Within PBE0@PBE, the (010) surface plane of monoclinic Rb<sub>2</sub>K<sub>3</sub>Cl<sub>5</sub> (C2/m, No. 12) (d<sub>slab</sub> = 5.3 Å) is found to have an electron affinity of 0.8 eV.
A neutral Au-on-Sn antisite (next to 3 Au and 3 Cu) in AuCuSn2 (P-6m2) (32-atom cell) was studied in DFT-PBE, where its density of states within about 0.4 eV of the Fermi level equals 0.335 states/eV per atom.
A neutral P-on-As antisite (site 2 of 4) in Ga5PAs4 (Cm) (30-atom cell) was studied in DFT (r2SCAN), where its mean outward shift of the defect site's first shell of neighbours equals -0.063 Å and its largest shift of a host atom equals 0.066 Å.
Nb substituting for Sn (next to 3 S and 3 Se) in Sn4S5Se3 (R3m) (1 in 8) was studied in DFT (r2SCAN), where its lattice constant a equals 7.496 Å, its lattice constant c equals 18.43 Å, its mean distance from the doped site to its 6 nearest neighbours equals 2.567 Å and its change in volume per atom equals -0.513 %.
Within PBE+D3(BJ), an isolated sheet of triclinic MoTe<sub>4</sub>Br (P-1, No. 2) (2 layers thick) is found to have a mean electron mass of 0.39 m_e.
Within DFT (r2SCAN), rock-salt InTe is found to have a density of states within about 0.4 eV of the Fermi level of 0.433 states/eV per atom.
Within DFT-PBE, a neutral As vacancy (V<sub>As</sub>) in ThCr2Si2-type BaPd<sub>2</sub>As<sub>2</sub> (I4/mmm, No. 139) (supercell size: 25 atoms) is found to have a density of states within about 0.4 eV of the Fermi level of 0.482 states/eV per atom.
Within DFT-PBEsol, the (11-20) surface plane of rhombohedral Pb<sub>2</sub>SSe (R-3m, No. 166) (d<sub>slab</sub> = 8.5 Å) is found to have a theoretical smallest direct gap of 1.204 eV. Experimentally, bulk PbS0.5Se0.5 (alloy, Fm-3m) has a band gap of 0.33 eV (300 K).
A (010) surface slab of CoCuSi<sub>2</sub> (thickness ≈ 12 Å, indices referred to the ordered cell) was studied in DFT (r2SCAN), where its work function equals 4.0 eV.
Within rev-vdW-DF2, an isolated sheet of orthorhombic BN (Fmm2, No. 42) (1 ML) is found to have a cleavage energy of 0.3 J/m2.
The (110) surface plane of monoclinic KHS (P2<sub>1</sub>/m, No. 11) (d<sub>slab</sub> = 9.5 Å) was studied in PBE+D3(BJ), where its electron affinity equals 1.4 eV.
The (001) surface plane of orthorhombic Ta<sub>2</sub>VC<sub>3</sub> (Immm, No. 71) (d<sub>slab</sub> = 9.1 Å) was studied in DFT-PBE, where its work function equals 3.9 eV.
The (010) surface plane of monoclinic HfZrO<sub>4</sub> (P2<sub>1</sub>/m, No. 11) (d<sub>slab</sub> = 3.6 Å) was studied in MACE-MPA-0+D3(BJ) (machine-learned potential), where its surface energy equals 1.2 J/m2.
A neutral S antisite on the Pb site (S<sub>Pb</sub>) in galena (PbS) (Fm-3m, No. 225) (supercell size: 32 atoms) was studied in hybrid DFT (HSE06) (remark: doubtful), where its net spin moment of the cell equals 2 μB.
β-Ag2Te (P21/c) was studied in DFT (r2SCAN) (remark: doubtful), where its density of states within about 0.4 eV of the Fermi level equals 0.041 states/eV per atom.
monoclinic Ge<sub>2</sub>Si<sub>3</sub> (C2/m, No. 12) was studied in DFT-PBEsol, where its theoretical band gap equals 0.4 eV.
An isolated sheet of rhombohedral ZnSnS<sub>2</sub> (R3m, No. 160) (1 ML) was studied in DFT (LDA) (remark: doubtful), where its ionization energy equals 6.0 eV.
Within AM05, fluorite-type CoSi<sub>2</sub> (Fm-3m, No. 225) is found to have a density of states within about 0.2 eV of the Fermi level of 0.336 states/eV per atom and a mean Fermi velocity of 7.631 10⁵ m/s.
Within SevenNet-l3i5 (machine-learned potential), a neutral F vacancy (V<sub>F</sub>) (next to 2 F and 4 Na) in orthorhombic Na<sub>3</sub>HfF<sub>8</sub> (Cmcm, No. 63) (pure-element reservoirs, 24-atom supercell) is found to have a defect formation energy of 0.1 eV.
Within DFT-PBE, the (100) surface of θ-Al2O3 (C2/m) (5.8 Å film) is found to have an electron affinity of 2.8 eV. Experiment gives Al2O3 (amorphous) an electron affinity of 3 eV.
Within PBE+D3(BJ), an isolated sheet of trigonal Ga<sub>2</sub>SeS (P-3m1, No. 164) (1 ML) (remark: doubtful) is found to have an electron affinity of 3.7 eV.
The (110) surface plane of tetragonal IrO<sub>2</sub> (P4<sub>2</sub>/mnm, No. 136) (d<sub>slab</sub> = 16.0 Å) was studied in RPBE (remark: doubtful: it includes the strain energy of another functional's geometry), where its surface energy equals 1.3 J/m2.
The (11-20) surface plane of CuPt-type InGaAs<sub>2</sub> (d<sub>slab</sub> = 6.2 Å) was studied in PBE+D3(BJ), where its electron affinity equals 4.6 eV.
Within DFT-PBE, a neutral Sc vacancy (V<sub>Sc</sub>) in monoclinic ScAlN<sub>2</sub> (C2/m, No. 12) (+1% equibiaxial strain in (11-20) ∥ cubic {110}, supercell size: 36 atoms) is found to have a mean outward shift of the defect site's first shell of neighbours of 0.096 Å and a largest shift of a host atom of 0.117 Å.